Compound, Space group, Case, Method, Calculated energy gap [eV], measured
Mg2CdSe3, No. 36, -, HSE06 hybrid DFT, 2.96, -
LaPtSn, No. 187, -, HSE06 hybrid DFT, 0.00, -
Sr2Ca2SbBiO, No. 107, -1% [001] uniaxial strain, MS-PBEl, 1.04, -
half-Heusler ZrNiGe, No. 216, +3% equibiaxial strain in (001), GW (G0W0@HSE06), 1.13, -
ScIn2AlN4, R3m, +2% biaxial strain in the (0001) plane, HSE06 hybrid DFT, 2.57, -
CsKAgAs, No. 40, -, DD-RSH-CAM, 1.97, -
NiB, No. 141, -, vdW-DF-C09, 0.00, "NiB (Cmcm): band gap = 0 eV (metallic, no gap)"
BaZnBO3F, No. 174, +3% equibiaxial strain in (11-20), HSE06 hybrid DFT, 5.25, unstrained BaZnBO3F (P-6): optical gap = 5.56 eV (UV cut-off)
Ti2Rh2AsP, P-4m2, -, HSE06 hybrid DFT, 1.64, -
CaLa2SbN, No. 123, -, DFT-LDA, 0.00, -
In4N3Sb, No. 156, constrained to the In4N3As lattice, r2SCAN+D3(BJ), 0.00, -
Hf6C, No. 162, -, HSE06 hybrid DFT, 0.00, -
M-LiTa3O8, -, -, TPSSh, 4.41, -
NaAcSbH, No. 187, -, DSH+SOC, 1.25, -
Al2SiS, No. 122, -, PBE0, 2.40, -
W3Mo5, No. 99, -, HSEsol+SOC, 0.00, -
Ga4P3N, P63mc, -, DFT-LDA, 0.45, -
Sc3MnPb2, No. 164, -, HSE06 hybrid DFT, 0.00, -
HfMoSi2C4, No. 156, "(0001) in-plane biaxial strain of +2%, no out-of-plane cell relaxation", DFT (PBEsol), 0.00, -
Cd3HgSn4S4, No. 8, +1% [001] uniaxial strain, HSE06 hybrid DFT, 0.00, -
NaCl-type AlP, -, -, rSCAN, 0.00, "AlP (F-43m): band gap = 2.45 eV (300 K, indirect absorption edge)"
Hf2SSe3, P-1, -, HSE06 hybrid DFT, 1.18, "Hf2SSe3 (alloy, P-3m1): band gap = 1.35 eV (300 K, optical absorption edge)"
LiGaS2, No. 122, -, HSE06 hybrid DFT, 4.22, LiGaS2 (Pna21): band gap = 4.15 eV
LaLu2Cu, P4mm, -, r2SCAN meta-GGA, 0.00, -